Within r2SCAN+D3(BJ), Zr2Sn2S7Se (P3m1) (at 1 GPa) is found to have a volume per atom of 23 A^3/atom.
Within PBE0, In3Sc2Y3N8 (No. 8) (ε_biax = +3% in the (010) plane) is found to have a calculated minimum direct energy gap of 2.580 eV.
ZrW2 (Fd-3m) (+1.5% biaxial strain in the (001) plane) was studied in r2SCAN meta-GGA, where its average DOS within approximately ±0.2 eV of the Fermi level equals 0.427 states/eV per atom, its E_strain equals 7.836 meV per atom and its average in-plane stress (tensile positive) equals 4.517 GPa.
In2TeS (Ima2) was studied in MACE-MPA-0 (machine-learned potential) (remark: doubtful: it relaxed to a cell whose proportions differ from the given one's by over 8%), where its ΔEf equals -0.4 eV/atom.
Within DFT (PBEsol), Ti2CaSrO6 (No. 63) (ε_biax = +1% in the (001) plane) is found to have an E_strain of 2.382 meV per atom and an average in-plane stress (tensile positive) of 3.342 GPa.
Within DFT (PBE), hexagonal perovskite MgCsCl3 (ε_biax = -2.4% in the (0001) plane) is found to have a frequency of the lowest Γ-point optical mode (negative values denote imaginary frequencies) of 32.99 cm^-1 and a relative permittivity εr (electronic contribution, averaged over directions) of 2.708.
Within DFT (PBEsol), AlSc2Y2N5 (No. 8) is found to have a lattice parameter a of 10.12 angstrom, a b lattice parameter of 4.618 angstrom, a c-axis lattice parameter of 7.166 angstrom, a theoretical density of 5.006 g/cc, an average nearest-neighbor distance of 2.149 angstrom and a conventional unit-cell parameter β of 133.7 deg.
Sn4SSeTe2 (No. 10) was studied in PET-MAD-S 1.6 (machine-learned potential), where its ΔEf equals -0.3 eV/atom.
Within HSE06@PBE, ZrO2 (P42/nmc) (+3% uniaxial strain along [001]) is found to have a calculated bandgap energy of 6.2 eV. In experiments on unstrained ZrO2 (tetragonal, P42/nmc), the band gap is 5.8 eV.
BiNaO3 (No. 148) (using the NaNbO3 cell parameters) was studied in GLLB-SC, where its CBM effective mass equals 0.52 mₑ.
Within DFT (PBEsol), AlGa3N4 (No. 156) (ε_biax = +3% in the (0001) plane) is found to have a lattice parameter a of 3.260 angstrom, a c-axis lattice parameter of 10.13 angstrom, a theoretical density of 5.207 g/cc, an average nearest-neighbor distance of 1.948 angstrom, a shortest Ga nearest-neighbour distance of 1.964 angstrom and a distance from Ga to its farthest first-shell neighbor of 1.977 angstrom.
B2SbAs (No. 115) was studied in r2SCAN meta-GGA, where its volume per atom equals 16 A^3/atom.
Within DFT (PBEsol), TiAl2SrO6 (No. 123) (remark: doubtful: it includes the strain energy of another functional's geometry) is found to have a ΔEf of -2.9 eV/atom.
CuBiSeO (No. 129) (ε_biax = -3% in the (110) plane) was studied in r2SCAN meta-GGA, where its directionally averaged hole effective mass (harmonic mean) equals 0.484 mₑ. As measured, unstrained CuBiSeO (P4/nmm) has a hole mass of 0.6 m_e (powder).
Al2Ga3InP6 (No. 115) was studied in GFN1-xTB (tight binding) (remark: without LO-TO splitting), where its ω_max(Γ) equals 399 cm^-1.
IrTiSi (No. 62) (+1.2% [010] uniaxial strain) was studied in DFT (PBEsol), where its volume per atom equals 14 A^3/atom.